C1 Li2 Ta2 in P63/mmc by the learned potential PET-MAD, at its own relaxed structure and not DFT's => equilibrium volume V0 from a machine-learned potential 16.76 Å³/atom, ML-potential formation energy E_form -0.153 eV/atom, energy with respect to competing phases using a machine-learning interatomic potential 259 meV atom⁻¹
Tl2HgF6 in P4mm by the learned potential PET-MAD, at its own relaxed structure and not DFT's => equilibrium volume V0 from a machine-learned potential 19.53 Å³/atom, ML-potential formation energy E_form -1.814 eV/atom, energy with respect to competing phases using a machine-learning interatomic potential 15 meV atom⁻¹
Bi1 Na1 O3 in Cmcm by the learned potential PET-MAD, at its own relaxed structure and not DFT's => equilibrium volume V0 from a machine-learned potential 13.20 Å³/atom, energy with respect to competing phases using a machine-learning interatomic potential 43 meV atom⁻¹; vs expt.: Bi1 Na1 O3 (R-3): volume = 14.30 Å³/atom (diffraction)
Al3 Pt2 Ru1 in P-3m1 by the learned potential PET-MAD, at its own relaxed structure and not DFT's => equilibrium volume V0 from a machine-learned potential 13.96 Å³/atom, ML-potential formation energy E_form -0.975 eV/atom, energy with respect to competing phases using a machine-learning interatomic potential 40 meV atom⁻¹
Ge4 Mg3 Ru4 in I-43m by the learned potential PET-MAD, at its own relaxed structure and not DFT's => equilibrium volume V0 from a machine-learned potential 18.55 Å³/atom, ML-potential formation energy E_form -0.150 eV/atom, energy with respect to competing phases using a machine-learning interatomic potential 119 meV atom⁻¹
Hg1 In2 S4 in P-42c by the learned potential PET-MAD, at its own relaxed structure and not DFT's => equilibrium volume V0 from a machine-learned potential 26.06 Å³/atom, ML-potential formation energy E_form -0.601 eV/atom, energy with respect to competing phases using a machine-learning interatomic potential 38 meV atom⁻¹; vs expt.: Hg1 In2 S4 (Fd-3m): volume = 22.57 Å³/atom (diffraction)
Al1 Be1 Cs1 F6 in Pmmn by the learned potential PET-MAD, at its own relaxed structure and not DFT's => equilibrium volume V0 from a machine-learned potential 15.02 Å³/atom, ML-potential formation energy E_form -3.557 eV/atom, energy with respect to competing phases using a machine-learning interatomic potential 29 meV atom⁻¹